a (100)-oriented Rb2NaMnF6 surface in I4/mmm, No. 139 (8.8 Å film) was studied in r²SCAN, where its largest spin moment on one atom equals 3.433 μB.
Within r2SCAN+rVV10, CoAs2O6 in P-31m, No. 162 (remark: not the ground state) is found to have a largest spin moment on one atom of 2.708 μB. When it is measured, the ordered moment is 2.66 μB (for Co, low-temperature neutron powder diffraction).
Within PBEsol, La2NiTiO6 in R-3 (remark: not the ground state) is found to have a largest spin moment on one atom of 1.532 μB. Experiment gives La2NiTiO6 (P21/c) an ordered moment of 2.05 μB (for Ni, 1.5 K, neutron powder diffraction).
The (11-20) surface of EuPdP in P63/mmc (6.2 Å film) was studied in HSE06, where its largest spin moment on one atom equals 6.889 μB.
Within rev-vdW-DF2+SOC, a 2D sheet of neptunyl fluoride (NpO2F2) in R-3m, No. 166 (1 layer) is found to have a largest spin moment on one atom of 0.849 μB and a largest orbital moment on one atom, in size of 2.247 μB.
Within PBEsol, TiVO3 in R-3 is found to have a largest spin moment on one atom of 1.504 μB.
Within HSE06, the (100) surface of Cs2MoOCl5 in I4mm (10.7 Å film) is found to have a largest spin moment on one atom of 0.485 μB.
Within PBEsol+U, FeWO4Cl in P4/nmm, No. 129 (remark: not the ground state) is found to have a largest spin moment on one atom of 4.344 μB.
Within r²SCAN, VNb4O12 in P1 is found to have a largest spin moment on one atom of 0.799 μB.
a (11-20)-oriented U2SbN2 surface in P-3m1, No. 164 (5.7 Å film) was studied in rev-vdW-DF2+SOC (remark: doubtful: the cells may be in different spin or electronic states, so their differences needn't come from the stated change), where its largest spin moment on one atom equals 1.090 μB and its largest orbital moment on one atom, in size equals 1.482 μB.
N substituting for O in H3OBr in R3m (1 in 9) was studied in r2SCAN+D3(BJ) (remark: doubtful: differences from other cells or methods may come from unequal k-meshes, smearings or other settings), where its largest spin moment on one atom equals 0.283 μB.
Within PBEsol, neutral interstitial oxygen (O_i) in MnSn4 in Fmmm, No. 69 (30-atom cell) (remark: doubtful: the result may have an error that comes from the set-up or the analysis) is found to have a largest spin moment on one atom of 2.731 μB.
Within PBEsol, Mg12PSe11 in R3m, No. 160 is found to have a largest spin moment on one atom of 0.415 μB.
K3CrO8 in I-42m, No. 121 was studied in v2-sregTM, where its largest spin moment on one atom equals 1.131 μB.
Within AM05, NaTl2CrCl6 in P-3m1, No. 164 is found to have a largest spin moment on one atom of 2.956 μB.
MnHgC4N4Se4 in P1, No. 1 was studied in r2SCAN+rVV10, where its largest spin moment on one atom equals 4.114 μB.
Within PBEsol, a (110)-oriented Mg2Cr2O7 surface in C2/m, No. 12 (14.8 Å film) is found to have a largest spin moment on one atom of 1.201 μB.
In18Ga6SbSe23 in P31m, No. 157 was studied in LDA (remark: doubtful), where its largest spin moment on one atom equals 0.002 μB.
NaFeGe2O6 in C2/c was studied in r²SCAN (remark: not the ground state), where its largest spin moment on one atom equals 4.047 μB. Experimentally, it has an ordered moment of 4.09 μB (for Fe, at 2.5 K, by neutron diffraction).
A (010)-oriented slab of dicalcium manganate (Ca2MnO4) (about 14 Å thick (on the ordered crystal's own axes), with Pb for the outermost Ca) was studied in TASK, where its largest spin moment on one atom equals 3.224 μB.
Within r2SCAN+rVV10, the (110) facet of copper molybdate (CuMoO4) in Cmcm, No. 63 (14.4 Å film) is found to have a largest spin moment on one atom of 0.968 μB.
A 2D sheet of VP2S6 in R3, No. 146 (1 layer) was studied in r2SCAN+rVV10, where its largest spin moment on one atom equals 1.360 μB.
a (100)-oriented Rb2NiBr5 surface in I4mm, No. 107 (18.6 Å film) was studied in PBEsol, where its largest spin moment on one atom equals 0.656 μB.
Within HSE06+D3(BJ), a 2D sheet of PtSnV2Se8 in C2/m, No. 12 (1 layer) is found to have a largest spin moment on one atom of 1.437 μB.
Within HSE06, a (10-11)-oriented Cr2InCl6 surface in P-31m, No. 162 (12.7 Å film) is found to have a largest spin moment on one atom of 3.561 μB.
Within PBEsol, a (10-10)-oriented BaMnP2Se8 surface in P-3, No. 147 (15.8 Å film) is found to have a largest spin moment on one atom of 2.719 μB.
Within HSEsol, a (001)-oriented slab of silver nickelate (AgNiO2) (about 7 Å thick (on the ordered crystal's own axes)) is found to have a largest spin moment on one atom of 0.911 μB.
Cr substituting for Ni in NiTl2OsO6 in Fm-3m (1 in 4) was studied in r²SCAN (remark: not the ground state), where its largest spin moment on one atom equals 2.490 μB.
The (001) facet of cobalt tellurite (CoTeO3) in Pnma, No. 62 (10.5 Å film) was studied in r²SCAN (remark: not the ground state; doubtful: the result may have an error that comes from the set-up or the analysis), where its largest spin moment on one atom equals 2.577 μB.
As substituting for O (site 4 of 5) in Bi2Se3O10 in C2/c (1 in 20) was studied in PBEsol (remark: doubtful: the result may have an error that comes from the set-up or the analysis), where its largest spin moment on one atom equals 0.183 μB.
a (111)-oriented Rb2MnI6 surface in Fm-3m, No. 225 (12.8 Å film) was studied in r²SCAN, where its largest spin moment on one atom equals 3.650 μB.
Within DD-RSH-CAM, an arsenic-for-sulfur substitution (AsS) (4-fold site) in BiSbOS2 in Cmme, No. 67 (1 in 12) is found to have a largest spin moment on one atom of 0.099 μB.